Computed values

Cu₃Pt₉Al₄ intermetallic (No. 38) | DFT-r2SCAN | average DOS within approximately ±0.4 eV of the Fermi level 0.335 states/eV per atom
orthorhombic inverse perovskite Ca₃SiO (No. 62) | DFT-HSE06 | calculated band gap 0.66 eV [measured: band gap = 0.87 eV (powder, diffuse reflectance)]
C₈H₁₂ (No. 15), at a pressure of 2 GPa | PET-MAD-S 1.6+D3(BJ) (machine-learned potential) | lowest optical phonon frequency at Γ (imaginary shown as negative) 79.03 cm^-1
FeCoZn intermetallic (No. 194) | DFT-PBEsol | ΔEf 0.08 eV atom⁻¹
MoRu₄Al₃ intermetallic (No. 123) | PET-OMAD-S (machine-learned potential) | lowest optical phonon frequency at Γ (imaginary shown as negative) 147.4 cm^-1
ordered Sr₀.₅Ca₁.₅IrAgN (No. 51) | OFR2 (remark: doubtful: it includes the strain energy of another functional's geometry) | ΔEf -0.59 eV atom⁻¹
Ca₃BeN₂O (No. 123) | DFT-r2SCAN | unit-cell edge length a 3.504 Å | length of lattice vector c 8.110 Å | ρ_calc 2.890 g cm⁻³ | mean nearest-neighbour distance 1.994 Å
Li7TaO6 (R3) | DFT-r2SCAN | atomic volume 9.1 Å3/atom
Ti3S3Se2Te (P3m1), on the lattice of Mo3S3Se2Te | r2SCAN+D3(BJ) | average DOS within approximately ±0.2 eV of the Fermi level 0.522 states/eV per atom
ordered Si₀.₇₅Ge₀.₂₅S₂ (No. 121) | r2SCAN+D3(BJ) | mh* (harmonic average over directions) 0.917 m₀
C₁₂H₃₀I₄N₂ (No. 12), at a pressure of 3 GPa | DFT-r2SCAN (remark: without LO-TO splitting) | highest optical phonon frequency at Γ 3191 cm^-1 [measured: C12H30I4N2 (C2/m) at ambient pressure: highest zone-centre phonon = 3011 cm⁻¹ (ATR infrared)]
C₄H₆Cl₁₀Si₄ (No. 2) | DD-RSH-CAM | calculated lowest direct bandgap 8.684 eV